{"compound": "Hg2MgS4Zn", "space_group": "R3m", "method": "PBEsol", "elastic tensor component C13 [GPa]": 44.91, "elastic tensor component C33 [GPa]": 103.8, "elastic tensor component C44 [GPa]": 15.94, "Poisson's ratio (Hill)": 0.365, "longitudinal sound speed in the polycrystalline material [km/s]": 3.949, "polycrystalline shear wave velocity [km/s]": 1.819}
{"compound": "Na2PbGeTe4", "space_group": "I-42m", "method": "PET-MAD-S 1.6 (machine-learned potential)", "G_VRH [GPa]": 4.42, "isotropic Young's modulus in the Voigt–Reuss–Hill (VRH) scheme [GPa]": 12.48, "highest Γ-point phonon frequency of the simulation cell [cm⁻¹]": 212.3, "Poisson's ratio (Hill)": 0.411, "longitudinal sound speed in the polycrystalline material [km/s]": 2.296, "polycrystalline shear wave velocity [km/s]": 0.892}
{"compound": "CsNbO4Rb2", "space_group": "I-42m", "method": "PBEsol", "atomic volume [Å3/atom]": 24.5}
{"compound": "GaNi2Pd", "space_group": "P4/mmm", "method": "PBEsol", "remark": "without LO-TO splitting", "highest Γ-point phonon frequency [cm⁻¹]": 267}
{"compound": "C2N2Se2Sr", "space_group": "C2/c", "system": "constrained to the CaC2N2Se2 lattice", "method": "WC", "computed smallest direct gap [eV]": 3.204}
{"compound": "TaRu3Ga2", "space_group": "P4/mmm", "method": "PET-MAD-S 1.6 (machine-learned potential)", "softest optical mode frequency at q = 0 (negative if unstable) [cm⁻¹]": 80.42}
{"compound": "Pt2S6V", "space_group": "C2/m", "system": "constrained to the SnPt2S6 lattice", "method": "r2SCAN+D3(BJ)", "average DOS within approximately ±0.2 eV of the Fermi level [states/eV per atom]": 0.474, "spin polarization near E_F [%]": 68.79, "largest single-site spin moment (m_max) [Bohr magnetons]": 1.333}
{"compound": "Cd3S2Se4Zn3", "space_group": "P3m1", "method": "PBEsol", "remark": "doubtful", "ε_∞ (isotropic average)": 7.180, "mean long-wavelength refractive index": 2.680}
{"compound": "CuGaPt2", "space_group": "Fmmm", "method": "rev-vdW-DF2", "average DOS within approximately ±0.4 eV of the Fermi level [states/eV per atom]": 0.255}
{"compound": "CaMgGe", "space_group": "F-43m", "method": "HSE06", "computed energy band gap [eV]": 1.09}
{"compound": "TiHf2S4Se2", "space_group": "P-3m1", "method": "r2SCAN+rVV10", "remark": "doubtful: the gap is so narrow that the bands may be inverted", "electron effective mass [m0]": 0.48}
{"compound": "Ga2SSe2", "space_group": "I4_1md", "method": "r2SCAN+D4", "remark": "doubtful: it includes the strain energy of another functional's geometry", "formation energy [eV/atom]": -0.71}
{"compound": "CdPbSe3Sn", "space_group": "P3m1", "method": "HSE06", "remark": "without LO-TO splitting", "highest Γ-point phonon frequency [cm⁻¹]": 162}
{"compound": "Al2AsIn2NSb2", "space_group": "Fmm2", "method": "LDA", "average DOS within approximately ±0.2 eV of the Fermi level [states/eV per atom]": 0.100}
{"compound": "AuZn3", "space_group": "P6_3/mmc", "method": "PBEsol", "atomic volume [Å3/atom]": 14.6, "observed": "AuZn3 (Pm-3n): volume = 15.43 Å³/atom (diffraction)"}
{"compound": "Ir6Zn3Al2Ga", "space_group": "Immm", "method": "r2SCAN", "maximum distance from Zn to its first-shell neighbors [Å]": 2.612}